Computed values

BaMnF4 [Cmc21] | optB88-vdW | spin moment of manganese: 4.09 μB; vs measured: ordered moment 4.8 μB (for Mn, neutron diffraction)
spinel MnCr2S4 [Fd-3m] | LAK | spin moment of manganese: 4.24 μB | spin moment of chromium: 2.83 μB; vs measured: ordered moment 4.7 μB (powder, for Mn, 4.2 K, neutron diffraction), ordered moment 3 μB (powder, for Cr, 4.2 K, neutron diffraction)
Mn3Ta2O8 [#88] | optB88-vdW | spin moment of manganese: 4.08 μB
ZnMn2O4 [I41/amd] | rev-vdW-DF2 | spin moment of manganese: 3.08 μB
bismuth manganite [#15] | LAK | spin moment of manganese: 3.41 μB; vs measured: BiMnO3 (monoclinic perovskite, C2): ordered moment 3.2 μB (for Mn, 20 K, neutron powder diffraction)
pyrite-type manganese diselenide | r2SCAN0 | spin moment of manganese: 4.55 μB; vs measured: ordered moment 5 μB (cubic, for Mn, 4.2 K)
Heusler Mn2VAl | rev-vdW-DF2 | spin moment of manganese: 1.32 μB | spin moment of vanadium: 0.66 μB; vs measured: ordered moment 1.5 μB (L21, for Mn, 298 K, neutron powder diffraction), ordered moment 0.9 μB (for V, by neutron diffraction)